DFT results

crystal; space group; case; measured; theory; remark; result
C4H5N3O5; P-1; biaxial ε∥ = -3.6%, (001) plane; unstrained C4H5N3O5 (P-1): volume = 9.84 Å³/atom (170 K, diffraction); r2SCAN+D4; -; atomic volume 9.2 Å3/atom
Hf3Co2Ag3; P-62m; -; -; GGA-PBEsol; -; atomic volume 16.5 Å3/atom
Ag-Cu-In compound Ag2CuIn3; P3m1; -; -; GGA-PBEsol; -; formation energy from the elements 0.10 eV atom⁻¹
Pt2Mo-type VNi2; Immm; +1.2% biaxial strain in the (001) plane; unstrained VNi2 (Immm): volume = 11.57 Å³/atom (diffraction); HISS; -; atomic volume 11.0 Å3/atom
La-Ni-Mn-Ga compound La2Ni3MnGa4; P-4m2; -; -; AM05; -; calculated energy gap 0.00 eV
Zr-Sc-Fe-Cu compound Zr2ScFe2Cu; I4mm; biaxial ε∥ = +2.4%, (110) plane; -; GGA-PBEsol; -; atomic volume 16.1 Å3/atom
MgCoIrSn; F-43m; -; -; MACE-MPA-0 (machine-learned potential); -; "shear modulus (VRH average) 55.19 GPa; E_VRH 146.6 GPa; C11 179.3 GPa; C12 123.7 GPa; C44 87.08 GPa; Poisson's ratio νH in the Hill approximation 0.328"
magnesium zirconium titanium oxide Mg4ZrTiO8; P-1; -; -; r²SCAN; -; "lattice parameter along the a axis 5.699 Å; cell length b 6.005 Å; unit-cell parameter c 6.011 Å; volumetric mass density 3.534 g/cc; mean nearest-neighbour distance 1.962 Å"
Ni-Ag compound Ni7Ag2; P-62m; -; -; HSE06; doubtful: the cell isn't fully relaxed; atomic volume 13.3 Å3/atom
Cu2Ba2PAs; P-6m2; biaxial ε∥ = +1.5%, (10-10) plane; -; GGA-PBEsol; -; "electronic DOS in a window of about ±0.2 eV centered on the Fermi energy 0.178 states/eV per atom; total energy per atom referenced to zero strain 3.687 meV/atom; mean in-plane stress σ∥ (positive = tensile) 1.767 GPa"
indium copper selenide InCuSe; R-3m; -; -; r²SCAN; -; "volumetric mass density 5.844 g/cc; mean nearest-neighbour distance 2.468 Å; lattice parameter along the a axis 6.167 Å; unit-cell parameter c 26.64 Å; mean first-shell distance at the Se site 2.271 Å"
Ni-Pt-Bi compound NiPtBi3; P2_1/m; 6 GPa; -; v2-sregTM; -; electronic DOS in a window of about ±0.2 eV centered on the Fermi energy 0.465 states/eV per atom
La4In2O; I4/mmm; -; -; MACE-MPA-0 (machine-learned potential); without LO-TO splitting; maximum zone-center phonon frequency (no LO-TO splitting) 254 cm-1
Sm2Ir3PdSi4; P-4m2; -; -; GGA-PBEsol; -; "volumetric mass density 10.77 g/cc; mean nearest-neighbour distance 2.553 Å; lattice parameter along the a axis 4.140 Å; unit-cell parameter c 9.858 Å; mean Sm-site bond distance (CN = 16) 3.189 Å"
HfTi2Cr2N5; R3m; R3m order with 30% unlike pairs; -; MACE-MPA-0 (machine-learned potential); not the ground state; bulk modulus B 234 GPa
Pt-Pd-Ni compound Pt3PdNi4; Pmm2; -; -; PET-OMat-S (machine-learned potential); -; atomic volume 13.3 Å3/atom
Al2ScGeNO; R-3m; -; -; LDA; doubtful: it includes the strain energy of another functional's geometry; formation energy from the elements -1.63 eV atom⁻¹
SnGeS3; P-31m; -; SnGeS3 (monoclinic, P21/c): density = 3.879 g/cm³ (calculated from X-ray cell); r2SCAN+rVV10; -; "volumetric mass density 4.161 g/cc; mean nearest-neighbour distance 2.330 Å; lattice parameter along the a axis 6.387 Å; unit-cell parameter c 6.494 Å; mean first-shell distance at the S site 2.220 Å"
ordered Mg0.875Cd0.125; P-6m2; -; -; GGA-PBEsol; doubtful; electronic DOS in a window of about ±0.2 eV centered on the Fermi energy 0.324 states/eV per atom
barium strontium titanium oxide BaSr2Ti3O9; P4/mmm; -; -; GGA-PBEsol; -; calculated energy gap 1.79 eV
strontium calcium titanium oxide SrCaTi4O10; P1; under biaxial strain of -3% in the (100) plane, other dimensions fixed; -; GGA-PBEsol; doubtful; orientationally averaged effective hole mass (harmonic average) 1.181 m₀
Pd-Au compound Pd4Au5; I4/mmm; -; -; PBEsol+DMFT; -; "maximum PM-phase persistent d-shell moment 0.024 μ_B; max. instantaneous d moment 0.631 μ_B; quasiparticle mass enhancement 1.041"
Lu2SnO; P4/nmm; +4.5% uniaxial strain along [110]; -; r2SCAN-L; -; electronic DOS in a window of about ±0.2 eV centered on the Fermi energy 0.130 states/eV per atom
lanthanum cobalt germanide LaCoGe; I4_1md; -; -; SevenNet-l3i5 (machine-learned potential); -; formation energy from the elements -0.57 eV atom⁻¹